{"formula": "VSnSe4", "sg": "P2/m", "case": "+3.6% uniaxial strain along [001], other dimensions held", "xc": "PBE+D3(BJ)", "average nearest-neighbor distance ⟨dNN⟩ [Å]": 2.552, "shortest V nearest-neighbour distance [Å]": 2.499, "largest V–ligand distance in the first coordination shell [Å]": 2.529}
{"formula": "InPS4", "sg": "I-4", "case": "+0.75% biaxial strain in the (100) plane", "xc": "MACE-MPA-0 (machine-learned potential)", "volume per atom [A^3/atom]": 25.8, "experiment": "unstrained InPS4 (I-4): volume = 23.87 Å³/atom (diffraction)"}
{"formula": "Mo4Se7S", "case": "sheet", "xc": "PW91", "remark": "doubtful", "E_vac − E_VBM [eV]": 5.33}
{"formula": "Li2TaSbO6", "sg": "P4/m", "xc": "PET-OMat-S (machine-learned potential)", "volume per atom [A^3/atom]": 11.5}
{"formula": "ordered In0.5Ga0.5Sb", "sg": "P3m1", "xc": "PET-OMAD-S (machine-learned potential)", "elastic modulus C44 [GPa]": 18.89}
{"formula": "ordered Zr0.25Ti0.75Si0.75Ge0.25", "sg": "Pm", "xc": "DFT (PBEsol)", "enthalpy of formation [eV/atom]": -0.83}
{"formula": "ordered Sn0.5Si0.5O2", "sg": "P63", "case": "-1% biaxial strain in the (0001) plane", "xc": "DFT (PBE)", "strain perpendicular to the (0001) plane [%]": 0.379}
{"formula": "Li2TaVN4", "sg": "C2/m", "xc": "MACE-MPA-0 (machine-learned potential)", "lowest Γ-point phonon frequency excluding acoustic modes (imaginary reported as negative) [cm⁻¹]": -278.3}
{"formula": "Hf4TiC2N3", "sg": "R3m", "case": "+1.5% uniaxial strain along [0001], other dimensions held", "xc": "r2SCAN meta-GGA", "average nearest-neighbor distance ⟨dNN⟩ [Å]": 2.249, "shortest Ti nearest-neighbour distance [Å]": 2.201, "largest Ti–ligand distance in the first coordination shell [Å]": 2.232}
{"formula": "FeSbSe4", "case": "two-dimensional crystal", "xc": "r2SCAN meta-GGA", "remark": "not the ground state", "net spin moment [μB/atom]": 0.39}
{"formula": "TiSi2C3", "sg": "P3m1", "xc": "DFT (PBE)", "enthalpy of formation [eV/atom]": -0.19}
{"formula": "ordered Zn0.5Hg0.5Te", "sg": "R3m", "case": "-2% biaxial strain in the (0001) plane", "xc": "Stillinger-Weber (force field)", "remark": "without LO-TO splitting", "maximum zone-center phonon frequency (no LO-TO splitting) [cm⁻¹]": 270}
{"formula": "ordered Ga0.5Al0.5As", "sg": "P4/mmm", "xc": "WC", "enthalpy of formation [eV/atom]": -0.15}
{"formula": "YAlO3", "sg": "Pnma", "xc": "DFT-LDA", "remark": "doubtful: it includes the strain energy of another functional's geometry", "enthalpy of formation [eV/atom]": -3.74, "experiment": "formation enthalpy = -1813.4 kJ/mol (perovskite, 298 K)"}
{"formula": "ordered Mg0.5Cd0.5SnO3", "sg": "R3", "case": "+2% biaxial strain in the (0001) plane, other dimensions held", "xc": "HSE06@PBE", "calculated bandgap [eV]": 3.04}
{"formula": "RhCo", "sg": "Pm-3m", "xc": "DFT (PBEsol)", "remark": "doubtful", "DOS near EF (about ±0.2 eV) [states/eV per atom]": 1.623, "avg. Fermi velocity vF [10⁵ m/s]": 2.908, "max. atomic spin moment ms [μ_B]": 2.019, "total-energy difference E − E_Pm [meV/atom]": 136.1}
{"formula": "ZnMn2Te3", "sg": "P-3m1", "xc": "HSEsol", "max. atomic spin moment ms [μ_B]": 4.429}
{"formula": "ordered Li2Mg0.5Zn0.5Si0.5Ge0.5O4", "sg": "Pm", "case": "at 6 GPa", "xc": "DFT (PBEsol)", "a-axis length [Å]": 4.854, "lattice parameter b [Å]": 6.117, "length of lattice vector c [Å]": 5.308, "density ρ [g/cm^3]": 3.647, "average nearest-neighbor distance ⟨dNN⟩ [Å]": 1.773, "shortest Ge nearest-neighbour distance [Å]": 1.748}
{"formula": "TaO2", "sg": "R3m", "xc": "PBE+D3(BJ)", "DOS near EF (about ±0.2 eV) [states/eV per atom]": 0.908, "avg. Fermi velocity vF [10⁵ m/s]": 1.813, "Drude plasma energy ħω_p averaged over directions [eV]": 2.950, "ωp (basal plane) [eV]": 3.600, "Drude ħω_p (c-axis component) [eV]": 0.434, "ρ0λ averaged over transport directions [10⁻¹⁶ Ω m²]": 11.67}
{"formula": "ordered GaP0.8As0.2", "sg": "R3m", "case": "+1.6% uniaxial strain along [1-100], other dimensions held", "xc": "DFT (PBEsol)", "conduction-band effective mass [mₑ]": 0.19}
{"formula": "ordered Hf0.5Zr0.5O2", "sg": "Pmmn", "case": "+2.4% biaxial strain in the (001) plane", "xc": "DFT (PBE)", "remark": "doubtful", "orientationally averaged effective hole mass (harmonic average) [mₑ]": 1.408}
{"formula": "MnCo3", "sg": "Pm-3m", "xc": "r2SCAN+rVV10", "net spin moment [μB/atom]": 2.24, "experiment": "Co0.75Mn0.25 (alloy, Fm-3m): saturation moment per atom = 0.5 μB (magnetisation)"}
{"formula": "PbSrHf2O6", "sg": "P4mm", "xc": "DFT (PBEsol)", "conduction-band effective mass [mₑ]": 0.49}
{"formula": "SbVS4", "sg": "P3m1", "xc": "SCAN", "net spin moment [μB/atom]": 0.18}